DFT-HSE06 run on tetragonal rubidium thallium chloride (Rb2TlCl5) (I4mm, No. 107), constrained to the Cs2TlCl5 lattice finished: calculated bandgap energy = 3.61 eV
DFT-PBEsol run on tetragonal Mg-Ir-Ag-In compound MgIrAgIn (P-42m, No. 111) finished: N(E) within ~0.4 eV of EF = 0.349 states/eV per atom
DFT-HSE06 run on rhombohedral Re3ZrS4Te4 (R3m, No. 160) (remark: doubtful: it includes the strain energy of another functional's geometry) finished: enthalpy of formation = -0.60 eV/atom
DFT-PBEsol run on rhombohedral Mn2CrGeS6 (R3, No. 146) finished: bulk modulus K = 109 GPa
DFT-PBEsol run on Cu3BiSe4 (P-43m) finished: mean atomic volume = 22.9 Å^3/atom
DFT-HSE06 run on monoclinic GeSnSSe3 (Cm, No. 8) finished: calculated Eg (direct) = 1.139 eV
r2SCAN+D3(BJ) run on trigonal WSSe (P3m1, No. 156), biaxially strained by -0.75% in the (0001) plane finished: conduction-band effective mass = 0.42 m_e
PBEsol+DMFT run on trigonal Co-Pt-Ni compound Co2PtNi3 (P3m1, No. 156), biaxially strained by -2.4% in the (0001) plane finished: largest screened d-shell local moment in the paramagnetic phase = 1.052 μ_B, maximum instantaneous local moment of a d shell = 1.691 μ_B, effective mass enhancement = 2.426
r2SCAN+rVV10 run on tetragonal Sc5P4S (I4/mmm, No. 139) finished: mean atomic volume = 18.4 Å^3/atom
DFT (LDA) run on trigonal chromium vanadium zirconium nitride (CrVZrN3) (P3m1, No. 156) finished: calculated bandgap energy = 0.00 eV
DFT-PBEsol run on orthorhombic W-Ir-Pt compound W4IrPt3 (Fmm2, No. 42), [010] axis strained by +1.6%, remaining dimensions unchanged finished: N(E) within ~0.2 eV of EF = 0.582 states/eV per atom, energy relative to the unstrained structure = 7.738 meV per atom, longitudinal stress in uniaxial tension (+) or compression (−) = 10.09 GPa
HSE06+D3 run on triclinic C20H20S2 (P-1, No. 2), external pressure of 1 GPa finished: a-axis length = 4.451 angstrom, cell parameter along the b axis = 7.596 angstrom, length of lattice vector c = 11.24 angstrom, D_calc = 1.443 g cm⁻³, mean NN distance = 1.175 angstrom, shortest center-to-vertex distance in the C coordination polyhedron = 1.081 angstrom
DFT (LDA) run on C2Cl4N3As (Cmcm), on the lattice of C2Cl4N3P finished: hole eff. mass (directional harmonic avg.) = 1.799 m_e
rMS-RPBEl run on trigonal Sn2TiS2Se4 (P3m1, No. 156) (remark: doubtful: it includes the strain energy of another functional's geometry) finished: enthalpy of formation = -0.53 eV/atom
BEEF-vdW run on orthorhombic CdSn2Se2Te (Cmc2_1, No. 36), constrained to the PbSn2Se2Te lattice finished: calculated bandgap energy = 0.00 eV
rVV10 run on monoclinic CH7N7O4 (Pc, No. 7) finished: mean atomic volume = 9.0 Å^3/atom [observed: volume = 9.59 Å³/atom (293 K, diffraction)]
DFT-HSE06 run on triclinic MgLiCuSnSTe3 (P1, No. 1) finished: D_calc = 4.584 g cm⁻³, mean NN distance = 2.482 angstrom, a-axis length = 6.111 angstrom, cell parameter along the b axis = 6.136 angstrom, length of lattice vector c = 7.414 angstrom, mean distance between the Sn site and its first-shell neighbors = 2.465 angstrom
PBE+U run on Cs2KNi2F7 (I4/mmm) finished: mean atomic volume = 16.7 Å^3/atom
RPA@r2SCAN run on tetragonal W-Ta-Ti compound WTa5Ti2 (P-4m2, No. 115) finished: enthalpy of formation = 0.05 eV/atom
DFT-PBEsol run on ThCr2Si2-type BaPd2As2, external pressure of 3 GPa finished: calculated bandgap energy = 0.00 eV [observed: BaPd2As2 (I4/mmm) at ambient pressure: band gap = 0 eV (a metal, no gap)]
DFT-r2SCAN run on tetragonal cobalt boride (CoB) (I4_1/amd, No. 141), biaxially strained by +0.5% in the (001) plane (remark: doubtful: the average over energy may be far from the value at the Fermi level itself, and can even change the other way) finished: N(E) within ~0.2 eV of EF = 0.625 states/eV per atom
TM run on Zr3PbC (Cmcm) (remark: doubtful: it includes the strain energy of another functional's geometry) finished: enthalpy of formation = -0.67 eV/atom
DFT-HSE06 run on trigonal Ta2MoSiC4 (P3m1, No. 156) finished: calculated bandgap energy = 0.00 eV
DFT-r2SCAN run on rhombohedral Sc8Si4TeSe3 (R-3m, No. 166) finished: Hill-averaged shear modulus GH = 47.10 GPa, VRH-averaged elastic modulus E = 117.3 GPa, C11 = 131.7 GPa, C12 = 44.02 GPa, C13 = 51.45 GPa, C33 = 134.3 GPa
HSE06+BSE run on cubic Xe (Fm-3m, No. 225) finished: binding energy of the lowest zero-momentum exciton = 1.559 eV, spectral position of the lowest-energy bright exciton = 5.824 eV, index of refraction at 589 nm (excitons included) = 1.602 [observed: Xe (solid, Fm-3m): exciton binding energy = 1 eV (Γ(3/2) exciton series, VUV absorption exciton series), refractive index = 1.443 (at 546.1 nm, solid at the triple point)]
PET-OMAD-S (machine-learned potential) run on K4Au2PBi (Amm2) (remark: without LO-TO splitting) finished: highest phonon wavenumber at q = 0 (without LO–TO splitting) = 309 1/cm
DFT-HSE06 run on rhombohedral Ta-Co-Ag compound Ta4Co7Ag (R-3m, No. 166), [1-100] axis strained uniaxially by -3% finished: calculated bandgap energy = 0.00 eV
BEEF-vdW run on MoSnS2Te2 (P-3m1) finished: lowest optical phonon frequency at Γ (imaginary shown as negative) = -36.27 1/cm, R at 589 nm = 58.39 %, index of refraction n for 589 nm light = 2.517, imaginary refractive index (589 nm) = 3.439, index of refraction n for 193 nm light = 0.957, imaginary refractive index (193 nm) = 1.761
DFT-r2SCAN run on Fe3Cu3C2 (R32) (remark: doubtful: it includes the strain energy of another functional's geometry) finished: enthalpy of formation = 0.40 eV/atom
PET-OMat-S (machine-learned potential) run on trigonal HfMoS2Te2 (P3m1, No. 156) (remark: doubtful: it includes the strain energy of another functional's geometry) finished: enthalpy of formation = -0.72 eV/atom
DFT-PBEsol run on monoclinic Ba-Pd-Ga compound BaPdGa (P2_1/c, No. 14) finished: mean atomic volume = 26.0 Å^3/atom
r2SCAN+D3(BJ) run on rhombohedral AgSb2Se4 (R-3m, No. 166) finished: D_calc = 6.427 g cm⁻³, mean NN distance = 2.778 angstrom, a-axis length = 3.972 angstrom, length of lattice vector c = 37.85 angstrom, mean distance between the Se site and its first-shell neighbors = 2.818 angstrom